Simulation summary

Al2MgGeN4 (I-42m) was studied in MGGAC, where its calculated band gap equals 4.4 eV.
Within PET-MAD-S 1.6 (machine-learned potential), Mg2Be2Se3Te (R3m) is found to have a lowest optical phonon at the zone centre (negative if imaginary) of 32.64 cm⁻¹.
Within LDA, PtKCsH2 (R3m) is found to have a volume of 26 Å³/atom.
Sn2PbBeTe4 (P2/m) was studied in PBEsol, where its elastic Debye temperature equals 200.5 K.
Within r2SCAN, Al6GaP4As3 (R3m) ((11-20)-plane biaxial strain: -2%) is found to have a volume of 21 Å³/atom.
Within rVV10, Cu2PbSrO2Te2 (P3m1) is found to have a volume of 23 Å³/atom.
CsLiZnSe2 (I-4m2) (on the lattice of CsLiZnS2) was studied in r2SCAN+D3(BJ), where its static permittivity equals 8.
Al3Pd5 (Cmmm) (in the Ni5Al3 lattice) was studied in r2SCAN, where its density of states within about 0.2 eV of the Fermi level equals 0.261 states/eV per atom.
Within PBEsol, Ag2KSbSe4 (I-42m) (under biaxial strain of +1% in the (100) plane, other dimensions fixed) is found to have a density of states within about 0.2 eV of the Fermi level of 0.038 states/eV per atom, an energy relative to the unstrained cell of 1.204 meV/atom and a mean in-plane stress, positive in tension of 0.668 GPa.
Within evGW@r2SCAN, half-Heusler SnPdZr ((111)-plane biaxial strain: -1%) is found to have a calculated band gap of 0.8 eV.
Within PET-OMAD-S (machine-learned potential), Ag3Pt4Zn (I4/mmm) is found to have an energy of formation of -0.1 eV/atom.
Hf2SnSSe5 (P3m1) was studied in DD-r2SCANH, where its calculated band gap equals 1.3 eV.
AuRhMg4 (P4/mmm) was studied in r2SCAN (remark: without LO-TO splitting), where its top optical phonon equals 347 cm-1.
KCa2InBr6 (R3) was studied in MACE-MPA-0 (machine-learned potential), where its volume equals 36 Å³/atom.
Within PET-MAD-S 1.6 (machine-learned potential), Au3FrS2 (P-3m1) is found to have a shear modulus (Hill average) of 5.66 GPa, a Young's modulus (Hill average) of 14.56 GPa, an elastic constant C11 of 24.42 GPa, an elastic constant C12 of 11.29 GPa, an elastic constant C13 of 7.52 GPa and an elastic constant C33 of 11.06 GPa.
CuGePTe (R3m) was studied in r2SCAN+D3(BJ)-ATM, where its density of states within about 0.2 eV of the Fermi level equals 0.289 states/eV per atom and its mean Fermi velocity equals 4.337 10⁵ m/s.
zincblende AlP ((111)-plane biaxial strain: +1.5%) was studied in GFN1-xTB (tight binding), where its energy relative to the unstrained cell equals 4.160 meV/atom and its mean in-plane stress, positive in tension equals 2.064 GPa.
PbHfO3 (R3m) was studied in N12-SX, where its calculated band gap equals 4.3 eV. Experiment gives PbHfO3 (perovskite, Pbam) a band gap of 3.4 eV (optical measurement).
W2BiAgO8 (P-1) was studied in PET-MAD-S 1.6+D3(BJ) (machine-learned potential) (remark: without LO-TO splitting), where its top optical phonon equals 857 cm-1.
GaB4P4Sb (I-4) was studied in PET-OMAD-S (machine-learned potential), where its bulk modulus equals 131 GPa.
Within r2SCAN, NbGaO4 (C2/m) ((001)-plane biaxial strain: +1.5%) is found to have an energy relative to the unstrained cell of 5.988 meV/atom and a mean in-plane stress, positive in tension of 5.048 GPa.
Cu4Ti3Si2 (P-62m) (in the Ti3Cu4Ge2 lattice) was studied in HSE06, where its density of states within about 0.2 eV of the Fermi level equals 0.367 states/eV per atom.
Pd2ZrCa (P4/mmm) was studied in PET-OMat-S (machine-learned potential) (remark: without LO-TO splitting), where its top optical phonon equals 193 cm-1.
AgCu3SnMg (R3m) was studied in r2SCAN, where its volume equals 16 Å³/atom.
Within r2SCAN+rVV10, RhAgIr2Ba2B4 (C222) is found to have an energy of formation of -0.3 eV/atom.
AlGa2Ta (I-4m2) was studied in SCAN, where its energy of formation equals -0.3 eV/atom.
Within r2SCAN, ZnHg4S5 (I-4m2) (uniaxially strained by +1% along [100]) is found to have a volume of 25 Å³/atom.
Within PET-OMAD-S (machine-learned potential), LiMgLaPd2 (I-4m2) (+1.6% uniaxial strain along [100]) is found to have a lowest optical phonon at the zone centre (negative if imaginary) of 74.44 cm⁻¹.
Within r2SCAN, BaGa2Sb (P4mm) is found to have a resistivity times mean free path, ρλ (in the basal plane) of 24.69 10⁻¹⁶ Ω m² and a resistivity times mean free path, ρλ (along c) of 392.9 10⁻¹⁶ Ω m².
Within optPBE-vdW, CdRbP (P4/nmm) is found to have an elastic Debye temperature of 202.6 K.
Within HSE06, Sc2IrCu (Fm-3m) (+1.6% biaxial strain in the (110) plane) is found to have a density of states within about 0.2 eV of the Fermi level of 0.447 states/eV per atom, a mean Fermi velocity of 5.677 10⁵ m/s, an energy relative to the unstrained cell of 5.178 meV/atom and a mean in-plane stress, positive in tension of 2.904 GPa.
Al2CoRu (Cmmm) was studied in r2SCAN, where its density of states within about 0.2 eV of the Fermi level equals 0.520 states/eV per atom.